DFT results

With DFT-PBEsol, we obtain for AgSeO₃ [P2₁/m, no. 11] an a-axis length of 5.199 Å, a unit-cell edge length b of 7.061 Å, a cell length c of 6.745 Å, a theoretical density of 6.430 g/cm³, a mean nearest-neighbor separation of 1.891 Å and a cell angle beta (conventional cell) of 101.5 °. Calculations on BaSbAs [P2₁/m, no. 11] (ε_[001] = -0.5%, uniaxial) with DFT-r2SCAN yield an a-axis length of 4.670 Å, a unit-cell edge length b of 4.338 Å, a cell length c of 9.908 Å, a theoretical density of 5.641 g/cm³, a mean nearest-neighbor separation of 2.956 Å and a distance from antimony to the closest atom in its first coordination shell of 2.900 Å. With DFT-PBEsol, we obtain for Ba₂DyBiO₆ [Fm-3m, no. 225] (external pressure of 4 GPa) an a-axis length of 8.502 Å, a theoretical density of 8.020 g/cm³, a mean nearest-neighbor separation of 2.289 Å, a distance from barium to the closest atom in its first coordination shell of 3.006 Å, a maximum first-shell bond length around barium of 3.006 Å and a volume change of -2.934 %. Experimentally, Ba2DyBiO6 (Fm-3m) at ambient pressure has a = 8.583 Å (diffraction). With r²SCAN+D3(BJ), we obtain for C₁₀H₄F₃NO₂S [P2₁/c, no. 14] (external pressure of 8 GPa) an a-axis length of 5.556 Å, a unit-cell edge length b of 20.50 Å, a cell length c of 7.867 Å, a theoretical density of 2.410 g/cm³, a mean nearest-neighbor separation of 1.259 Å and a distance from fluorine to the closest atom in its first coordination shell of 1.341 Å. Experimentally, C10H4F3NO2S (P21/c) has a = 6.012 Å (single crystal, 120 K, single-crystal X-ray diffraction, on the paper's own axes). With DFT-PBEsol, we obtain for SrFe2Se6 [P-31m] (remark: doubtful: the cell's symmetry or starting geometry may have kept it from a lower structure) an a-axis length of 6.495 Å, a cell length c of 5.551 Å, a theoretical density of 5.513 g/cm³, a mean nearest-neighbor separation of 2.437 Å, a distance from iron to the closest atom in its first coordination shell of 2.349 Å and a maximum first-shell bond length around iron of 2.349 Å. Calculations on In₃Al₂B₃P₈ [P222, no. 16] with DFT-r2SCAN yield an a-axis length of 5.217 Å, a unit-cell edge length b of 5.261 Å, a cell length c of 10.80 Å, a theoretical density of 3.800 g/cm³, a mean nearest-neighbor separation of 2.177 Å and a distance from phosphorus to the closest atom in its first coordination shell of 2.008 Å. Calculations on carbon disulfide [P4₂/mnm, no. 136] (external pressure of 6 GPa) with HSE06+D3 yield an a-axis length of 4.653 Å, a cell length c of 5.357 Å, a theoretical density of 2.180 g/cm³, a mean nearest-neighbor separation of 1.532 Å, a distance from carbon to the closest atom in its first coordination shell of 1.532 Å and a maximum first-shell bond length around carbon of 1.532 Å. Experimentally, CS2 (Cmce) at ambient pressure has a density of 1.554 g/cm³. Calculations on Au₄Ag₂Cd₃ [C2/m, no. 12] with DFT-r2SCAN yield an a-axis length of 9.583 Å, a unit-cell edge length b of 3.021 Å, a cell length c of 11.90 Å, a theoretical density of 13.25 g/cm³, a mean nearest-neighbor separation of 2.836 Å and a cell angle beta (conventional cell) of 102.8 °. With HSE06+D3, we obtain for beta-O [R-3m] (+2% biaxial strain in the (0001) plane) (remark: doubtful: two programs disagree under rVV10) an a-axis length of 3.493 Å, a cell length c of 11.17 Å, a mean nearest-neighbor separation of 1.210 Å, a distance from oxygen to the closest atom in its first coordination shell of 1.210 Å and a maximum first-shell bond length around oxygen of 1.210 Å. When unstrained O2 (β, R-3m) is measured, a = 3.307, c = 11.256 Å (38 K). Calculations on Al6Se5S [P3m1] (at 1.5 GPa) with HSE06+D3 yield an a-axis length of 3.672 Å, a cell length c of 23.98 Å, a theoretical density of 3.491 g/cm³, a mean nearest-neighbor separation of 2.404 Å, a distance from aluminum to the closest atom in its first coordination shell of 2.334 Å and a maximum first-shell bond length around aluminum of 2.558 Å. With DFT-r2SCAN, we obtain for In₂Ga₃N₅ [R3m, no. 160] an a-axis length of 3.322 Å, a cell length c of 41.07 Å, a theoretical density of 6.460 g/cm³, a mean nearest-neighbor separation of 1.995 Å, a distance from indium to the closest atom in its first coordination shell of 2.099 Å and a maximum first-shell bond length around indium of 2.175 Å. Calculations on GdFe₉Ga₄B [I4/mcm, no. 140] with PBE+U yield an a-axis length of 8.404 Å and a cell length c of 11.51 Å.